Ru2Al3 in I4/mmm, (001) surface, 21.4 Å film by GGA-PBEsol -> surface formation energy 1.5 J m⁻²
PtPdGe2 in Pmn21, (100) slab, film 3.7 angstroms in thickness by r²SCAN -> work function 5.0 eV
Li2ZnGe in F-43m, (110) slab, film 4.3 angstroms in thickness by LDA (remark: doubtful: it includes the strain energy of another functional's geometry) -> surface formation energy 0.9 J m⁻²
wurtzite InN by PET-OMat-S (machine-learned potential) -> formation energy from the elements 0.0 eV atom⁻¹; vs experimental value: formation enthalpy = -4.8 kcal/mol (298 K)
InGa2AlP4 in Cm by r²SCAN -> volume 22 A^3/atom
La2O3 in P-3m1 by HSE06 -> calculated Eg^dir 5.491 eV; vs experimental value: La2O3 (C-form, Ia-3): optical gap = 5.6 eV (film, onset of strong absorption, UV absorption edge)
GaAl in R-3m, (10-10) slab, film 10.1 angstroms in thickness by rSCAN -> work function 4.2 eV
AlInGa4N6 in Cm by LDA (remark: doubtful: it includes the strain energy of another functional's geometry) -> mixing energy relative to AlIn5N6 and AlGa5N6 in the P31m structure 14.74 meV/atom
Co2NiSi6 in P-3m1 by GGA-PBE -> DOS within ~0.2 eV of EF 0.228 states/eV per atom
TaNb2V3N6 in P-6 by GGA-PBE -> DOS within ~0.4 eV of EF 0.233 states/eV per atom
rhombohedral graphite (C) by r2SCAN+rVV10 -> volume 9 A^3/atom; vs experimental value: volume = 8.74 Å³/atom (diffraction)
Cr2F3Cl3 in R3, sheet, 2 layers by rev-vdW-DF2 -> maximum local spin moment 2.837 μ_B
CdI2-type SnSe2, 2D slab, thickness of 2 layers by HSE06@PBE -> ionization potential 6.4 eV
CaMg9Co2 in P6/mmm by GGA-PBEsol -> formation energy from the elements 0.1 eV atom⁻¹
Ir2Cu in I4/mcm, (101) slab, film 7.1 angstroms in thickness by PET-OMAD-S (machine-learned potential) -> surface formation energy 1.5 J m⁻²
RbO3Cl in R3m, neutral chlorine vacancy, supercell of 35 atoms by PBEsol+D3(BJ) -> calculated width of the largest electronic gap close to EF 2.671 eV, calculated gap between the highest occupied and lowest unoccupied levels 1.135 eV
AuAlSe2 in Pmn21, 2D slab, thickness of 2 layers by HSE06@PBE -> electron affinity 4.0 eV
Be2Br3Cl in Cm by PET-OMAD-S+D3(BJ) (machine-learned potential) -> bulk elastic modulus 13 GPa
hexagonal CrSi2 by GGA-PBE -> a-axis length 4.405 Å, cell parameter along the c axis 6.361 Å, calculated density 5.041 g/cc, mean nearest-neighbor separation 2.471 Å, minimum interatomic distance 2.470 Å; vs experimental value: a = 4.428, c = 6.369 Å (hexagonal C40), density = 4910 kg/m³ (C40)
PdPTe in Cm, (010) slab, film 7.3 angstroms in thickness by GGA-PBEsol -> work function 4.6 eV
Pb2SSe in R-3m by GGA-PBE -> a-axis length 4.321 Å, cell parameter along the c axis 21.17 Å, calculated density 7.644 g/cc, mean nearest-neighbor separation 3.037 Å, minimum interatomic distance 3.017 Å
CdTaVO6 in Cm by GGA-PBEsol (remark: doubtful) -> hole effective mass mh* harmonically averaged over directions 1.296 m₀
HfTiN in Pmn21, neutral native nitrogen interstitial, supercell of 24 atoms by GGA-PBE -> displacement d_max of the most displaced host atom 0.178 Å
WMoSi4, (010) film, about 8 Å thick ({001} on the underlying tetragonal axes) by GGA-PBEsol (remark: doubtful) -> DOS within ~0.2 eV of EF 0.509 states/eV per atom